Compound  Symmetry  System  Theory  Remark  Atomic volume [A^3/atom]  measured
Cs5AuO2Te  P4/mmm  -  LDA  -  36  -
PtCo₃Al₄  P4/mmm  -  PBEsol  -  12  -
zinc blende GaN  F4̄3m  -  r2SCAN  -  11  GaN (P63mc): volume = 11.52 Å³/atom (diffraction)
Ta₂B  I4/mcm  biaxially strained by +1.5% in the (001) plane  LDA  -  13  unstrained Ta2B (I4/mcm): volume = 13.56 Å³/atom (diffraction)
WNi4  I4/m  +1.2% uniaxial strain along [110]  r2SCAN  -  11  unstrained WNi4 (I4/m): volume = 11.67 Å³/atom (diffraction)
Mn5In2Al  I4/mmm  -  MACE-MPA-0 (machine-learned potential)  doubtful: it relaxed to a cell whose proportions differ from the given one's by over 8%  15  -
V₂FeGa  Ama2  -  MACE-MPA-0 (machine-learned potential)  -  13  -
Li2SnF6  P321  -1% biaxial strain in the (10-10) plane  PBEsol  doubtful: the cell isn't fully relaxed  11  -
Al₂SnN  P6₃/mmc  -  PET-MAD-S 1.6 (machine-learned potential)  doubtful: it relaxed to a cell whose proportions differ from the given one's by over 8%  15  -
CsRbZnFeH6  P3m1  -  HSE06  -  15  -
Fe2Ni5Pd5  Pmm2  Pmm2 order with 67% unlike pairs  r2SCAN  -  13  -
GaSe  I4/mmm  -  r²SCAN+D3(BJ)  -  20  GaSe (P63/mmc): volume = 24.13 Å³/atom (diffraction)